Task: estimate the HSE03 result for CuIn2S2Se2 in #5.
Answer: electronic density of states near the Fermi level (within about 0.4 eV) 0.579 states/eV per atom

Task: estimate the DFT (PBEsol) result for γ-N4Sn3.
Answer: empirically estimated Vickers hardness 14.85 GPa, longitudinal wave velocity of the polycrystalline aggregate 6.447 km/s, polycrystalline transverse sound velocity 3.646 km/s and ΘD (elastic) 510.6 K
In experiments on it, the nanoindentation hardness is 13 GPa (polycrystal, load 0.003 N, nanoindentation).

Task: estimate the HISS result for rock-salt HfN in #225.
Answer: electronic density of states near the Fermi level (within about 0.4 eV) 0.249 states/eV per atom

Q: What does DFT (r2SCAN) give for the (001) facet of IrNi in #141 (film 11.2 angstroms in thickness)?
A: The average nearest-neighbor distance is 2.558 Å, the slab thickness d between the centres of the outermost atoms is 9.311 Å and the shortest interatomic distance is 2.540 Å.

Task: estimate the DFT (r2SCAN) result for the (10-10) surface of Ca2Au6Sb in P-3m1 (11.0 Å film).
Answer: surface formation energy 0.85 J/m2

Q: What does r2SCAN+rVV10 give for Cl substituting for Se (site 1 of 3) in CdHgSeTe in P3m1 (1 in 9) (remark: doubtful: the moment doesn't fit the electron count, so bands are partly filled on this k-mesh)?
A: The total magnetization of the cell is 0.556 μB and the largest atomic spin magnetic moment is 0.046 μB.

Task: estimate the hybrid DFT (HSE06) result for a (100) film of Ba2MgF6 (about 8 Å thick (on the ordered crystal's own axes), with Br for the outermost F).
Answer: calculated min. direct gap 5.488 eV

Q: What does evGW0@PBEsol give for Bi2Cs2Pt in #63?
A: The calculated band gap Eg is 0.83 eV.